DFT results

| formula | symmetry | system | functional | remark | result | expt. |
|---|---|---|---|---|---|---|
| SnGaLu | Imma, no. 74 | at 3 GPa | PBE+D3(BJ) | - | calculated E_gap 0.00 eV | - |
| Cd₃Au₂Ni₃ | Pmmm, no. 47 | +3.38% shear strain between [100] and [001] | r2SCAN meta-GGA | - | N(E) within ~0.2 eV of EF 0.394 states/eV per atom | - |
| GeSn₂N₄ | P2₁/m, no. 11 | -2% uniaxial strain along [001] | HSE06@PBE | - | calculated E_gap 1.87 eV | - |
| NbHg6 | Fm-3m | on the lattice of CrHg6 | DFT (PBEsol) | - | N(E) within ~0.2 eV of EF 0.894 states/eV per atom | - |
| Hg₂SeTe | P3m1, no. 156 | -2.4% uniaxial strain along [11-20] | Stillinger-Weber (force field) | - | E_strain 2.418 meV atom⁻¹; applied uniaxial stress (σ > 0 for tension) -1.000 GPa | - |
| Al₂CuTi | R3m, no. 160 | - | DFT-LDA | - | N(E) within ~0.2 eV of EF 0.605 states/eV per atom; mean Fermi speed 3.134 10⁵ m/s | - |
| NbTaAl₂Se₈ | C2/m, no. 12 | on the lattice of V2TaNbSe8 | revPBE | - | N(E) within ~0.4 eV of EF 0.280 states/eV per atom | - |
| GeSn₃C₆ | Cm, no. 8 | - | WC | doubtful: it includes the strain energy of another functional's geometry | formation enthalpy 0.79 eV per atom | - |
| Cd₄Cu₄AsP₃ | P4̄3m, no. 215 | on the lattice of Cu4Zn4AsP3 | DFT (PBE) | - | nearest-neighbor distance averaged over all atoms 2.474 Å; average Cd-site bond length (10 nearest neighbors) 2.718 Å | - |
| NbSbBr | P6̄m2, no. 187 | - | DFT-LDA | doubtful: it includes the strain energy of another functional's geometry | formation enthalpy -0.47 eV per atom | - |
| Mn₃Sc₃Li₄O₁₂ | F222, no. 22 | - | PBE+U | - | formation enthalpy -2.70 eV per atom | - |
| AlGaN₂ | P3m1, no. 156 | +0.5% biaxial strain in the (0001) plane | HSE06 hybrid DFT | - | calculated E_gap 4.09 eV | - |
| Ti₃TaSi₄ | Pmmm, no. 47 | - | r2SCAN meta-GGA | - | cell length a 3.580 Å; lattice parameter b 4.377 Å; lattice parameter c 7.551 Å; theoretical density 6.132 g/cm3; nearest-neighbor distance averaged over all atoms 2.595 Å; minimum distance from Ta to its nearest neighbors 2.624 Å | - |
| Sn2SSe | Pmn21 | - | rev-vdW-DF2 | - | formation enthalpy -0.53 eV per atom | - |
| Na3LiS4 | P-6m2 | -3% uniaxial strain along [0001], other dimensions held | HSE06@PBE | - | calculated E_gap 2.36 eV | - |
| ReO3-type WO₃ | - | -1.6% biaxial strain in the (111) plane | DFT (PBE) | - | mean atomic volume 13.9 A^3/atom | unstrained WO3 (P21/c): volume 13.24 Å³/atom (diffraction) |
| Mg₇S₅Se₂ | I4̄m2, no. 119 | - | DFT (PBEsol) | doubtful | reciprocal of the direction-averaged inverse hole effective mass 1.084 m0 | - |
| maricite-type MnNaPO₄ | - | -1.5% biaxial strain in the (100) plane | DFT (PBEsol) | not the ground state | maximum spin magnetic moment on a single atom 4.083 μB; E_strain 2.163 meV atom⁻¹; average in-plane stress (tensile positive) -1.999 GPa | - |
| InAgSi2O6 | I-42m | - | HSE06 hybrid DFT | - | calculated Eg (direct) 2.671 eV | - |
| CsPbSnCl5 | Fmmm | - | DFT (PBEsol) | - | calculated E_gap 3.05 eV | - |
| CoRu₅Mo₂ | Amm2, no. 38 | +2% biaxial strain in the (010) plane | DFT (PBE) | - | mean atomic volume 14.2 A^3/atom | - |
| Pt₂GeSi | Pmn2₁, no. 31 | -0.75% uniaxial strain along [010] | DFT (PBEsol) | - | N(E) within ~0.2 eV of EF 0.229 states/eV per atom; E_strain 0.407 meV atom⁻¹; applied uniaxial stress (σ > 0 for tension) -1.131 GPa | - |
| In₂SeS | - | isolated sheet | r2SCAN meta-GGA | doubtful | VBM depth below vacuum 6.50 eV | - |
| NiFeErSi₂ | I4̄m2, no. 119 | - | DFT (PBE) | - | theoretical density 7.575 g/cm3; nearest-neighbor distance averaged over all atoms 2.434 Å; cell length a 3.883 Å; lattice parameter c 9.825 Å; average Fe-site bond length (4 nearest neighbors) 2.289 Å | - |
| PtTiZr₂Si₄ | Pm, no. 6 | +1% biaxial strain in the (100) plane | DFT (PBEsol) | - | N(E) within ~0.2 eV of EF 0.477 states/eV per atom | - |
| Sc₃GaN₄ | Pmm2, no. 25 | at 2 GPa | DFT (PBE) | without LO-TO splitting | highest phonon wavenumber at q = 0 (without LO–TO splitting) 653 cm^-1 | - |
| B₄NP₂As | Amm2, no. 38 | at 8 GPa | r2SCAN meta-GGA | - | mean atomic volume 10.3 A^3/atom | - |
| ZnSnSeTe | Pm, no. 6 | - | DFT (PBE) | - | mean atomic volume 31.0 A^3/atom | - |
| Cd4Hg2SeS5 | P3m1 | - | Stillinger-Weber (force field) | - | isotropic shear modulus μ (Hill approximation) 33.26 GPa; Hill Young's modulus EH 84.67 GPa; single-crystal elastic constant C11 109.8 GPa; single-crystal elastic constant C12 39.42 GPa; single-crystal elastic constant C13 36.58 GPa; single-crystal elastic constant C33 113.8 GPa | - |
| Bi₂Sb₂SeTe₅ | Pm, no. 6 | - | PET-MAD-S 1.6 (machine-learned potential) | - | isotropic shear modulus μ (Hill approximation) 13.22 GPa; Hill Young's modulus EH 33.14 GPa; ν (Hill average) 0.253; longitudinal sound speed in the polycrystalline material 2.444 km s⁻¹; transverse acoustic velocity vT in polycrystalline form 1.405 km s⁻¹; Debye temperature ΘD from the average sound velocity 143.1 K | - |
| In5AlN6 | Cm | - | DFT (PBEsol) | - | cell length a 12.74 Å; lattice parameter b 3.456 Å; lattice parameter c 8.214 Å; theoretical density 6.508 g/cm3; nearest-neighbor distance averaged over all atoms 2.063 Å; interaxial angle β in the conventional cell 104.9 deg | - |
| Ni₄GeSi₃ | Pm, no. 6 | - | PET-OMat-S (machine-learned potential) | - | formation enthalpy -0.42 eV per atom | - |